First-principles data

HSE06+D3(BJ) gives ZrTe$_{2}$ (R$\bar{3}$m) (+0.5% biaxial strain parallel to (0001)) a cell volume per atom of 29.3 Å^3/atom.
DFT-r2SCAN predicts that Hf$_{2}$N$_{2}$Se (P6$_{3}$/mmc) has a cell volume per atom of 14.9 Å^3/atom.
PET-OMAD-S (machine-learned potential) predicts that Ti$_{3}$GaC (Pm$\bar{3}$m) has a cell volume per atom of 14.0 Å^3/atom.
DFT-PBEsol predicts that LaCuO3 (R-3c) (-1% biaxial strain in the (10-10) plane) has a cell volume per atom of 11.2 Å^3/atom. Experimentally, unstrained LaCuO3 (R-3c) has a volume of 11.54 Å³/atom (diffraction).
vdW-DF-cx predicts that L12 Ni$_{3}$Si has a cell volume per atom of 10.4 Å^3/atom.
DFT-PBEsol predicts that LaPdMnGe$_{2}$ (I$\bar{4}$m2) (at p = 5 GPa) has a cell volume per atom of 17.9 Å^3/atom.
r²SCAN+D3(BJ) gives Ac$_{2}$SeSBr$_{2}$ (P$\bar{4}$m2) (+1% biaxial strain parallel to (001)) a cell volume per atom of 32.9 Å^3/atom.
DFT-r2SCAN predicts that Hg$_{2}$Cd$_{3}$S$_{3}$Te$_{2}$ (R3m) has a cell volume per atom of 29.3 Å^3/atom.
DFT-PBEsol predicts that 3R-AgGaO$_{2}$ (at p = 10 GPa) has a cell volume per atom of 11.3 Å^3/atom. Measurements on AgGaO2 (Pna21) at ambient pressure find a volume of 13.59 Å³/atom (293 K, diffraction).
DFT-PBEsol gives NaMgBN$_{2}$ (I$\bar{4}$m2) (-2.25% [001] uniaxial strain) a cell volume per atom of 14.7 Å^3/atom.
DFT-r2SCAN predicts that AlInSbBi (Pmm2) has a cell volume per atom of 33.7 Å^3/atom.
DFT-r2SCAN gives Fe$_{6}$Ni$_{3}$SiGe$_{2}$ (Imm2) a cell volume per atom of 11.6 Å^3/atom.
DFT-PBEsol gives Au$_{2}$HPS$_{4}$ (P1) (+2% biaxial strain parallel to (001)) a cell volume per atom of 22.4 Å^3/atom.
r²SCAN+rVV10+SOC predicts that In$_{4}$AlP$_{4}$Sb (R3m) has a cell volume per atom of 26.1 Å^3/atom.
MACE-MPA-0+D3(BJ) (machine-learned potential) gives LiO (P4$_{2}$/mnm) (at p = 5 GPa) a cell volume per atom of 8.9 Å^3/atom. In the lab, LiO (P63/mmc) at ambient pressure shows a volume of 8.47 Å³/atom (diffraction).
DFT-PBEsol gives Ag$_{3}$PS$_{4}$ (Pmn2$_{1}$) (+1.5% biaxial strain parallel to (001)) a cell volume per atom of 20.9 Å^3/atom. In experiments on unstrained Ag3PS4 (Pmn21), the volume is 21.32 Å³/atom (diffraction).
r²SCAN+SOC predicts that HfNbV$_{4}$ (F$\bar{4}$3m) has a cell volume per atom of 15.5 Å^3/atom.
HISS gives KRh$_{2}$P$_{2}$ (I4/mmm) a cell volume per atom of 19.9 Å^3/atom. In experiments on KRh2P2 (I4/mmm), the volume is 19.59 Å³/atom (diffraction).
PET-MAD-S 1.6 (machine-learned potential) gives Ca$_{3}$La$_{2}$ (C2/m) a cell volume per atom of 40.2 Å^3/atom.
DFT-PBEsol gives SrPt4In (F-43m) a cell volume per atom of 18.5 Å^3/atom.
DFT-r2SCAN gives RhPdO$_{2}$ delafossite (-2% [11$\bar{2}$0] uniaxial strain) a cell volume per atom of 11.9 Å^3/atom.
HSE06+D3 gives CdI2-type SiS$_{2}$ (-1.5% biaxial strain parallel to (0001)) a cell volume per atom of 17.8 Å^3/atom. As measured, unstrained SiS2 (I-42d) has a volume of 21.34 Å³/atom (diffraction).
DFT-HSE06 gives HfCo$_{2}$B$_{2}$ (I4/mmm) a cell volume per atom of 10.0 Å^3/atom.
DFT-PBEsol predicts that ScInNb$_{2}$S$_{8}$ (P2) has a cell volume per atom of 20.6 Å^3/atom.
DFT-HSE06 gives MnMoN$_{2}$ (P6$_{3}$/mmc) (remark: not the ground state) a cell volume per atom of 10.0 Å^3/atom.
SCAN gives Sn$_{2}$SSe (I4$_{1}$/amd) a cell volume per atom of 25.7 Å^3/atom.
SCAN+rVV10 gives MgZn$_{2}$O$_{3}$ (P3m1) (at p = 5 GPa) a cell volume per atom of 11.3 Å^3/atom.
DFT-HSE06 predicts that ScAl$_{3}$N$_{4}$ (P3m1) has a cell volume per atom of 11.3 Å^3/atom.
DFT-r2SCAN gives HgCd$_{4}$SeTe$_{4}$ (R3m) a cell volume per atom of 34.0 Å^3/atom.
DFT-HSE06 gives VTiSiC$_{3}$ (P3m1) (at p = 1.5 GPa) a cell volume per atom of 11.4 Å^3/atom.
PET-OMat-S (machine-learned potential) gives TiMnMo (Imma) a cell volume per atom of 14.8 Å^3/atom.
BEEF-vdW gives Y$_{2}$Pt$_{2}$Au (Immm) a cell volume per atom of 21.9 Å^3/atom.